Simulation summary

Formula  Symmetry  Case  measured  Theory  Result
AlSb  Pa-3  -  AlSb (F-43m): shear modulus = 31.9 GPa; AlSb (zincblende, F-43m): Young's modulus = 79.4 GPa (isotropic polycrystal average), Poisson's ratio = 0.33  DFT (PBEsol)  G<sub>VRH</sub> 30.16 GPa; E<sub>VRH</sub> 76.25 GPa; single-crystal elastic constant C11 91.16 GPa; single-crystal elastic constant C12 35.24 GPa; single-crystal elastic constant C44 31.72 GPa; isotropic Poisson ratio (VRH) 0.264
Ba<sub>3</sub>Ge<sub>2</sub>Si<sub>2</sub>  Immm  (001) plane strained biaxially by +1.5%  -  PET-OMAD-S (machine-learned potential)  total energy per atom referenced to zero strain 2.755 meV atom⁻¹; average in-plane stress (tensile positive) 1.015 GPa
La<sub>2</sub>Te<sub>2</sub>S  R-3m  (0001) plane strained biaxially by +3%  -  MACE-MPA-0+D3(BJ) (machine-learned potential)  total energy per atom referenced to zero strain 6.124 meV atom⁻¹; average in-plane stress (tensile positive) 0.863 GPa
Gd<sub>3</sub>Sn<sub>7</sub>  Cmmm  -  -  HSE06 hybrid DFT  calculated VBM–CBM gap 0.00 eV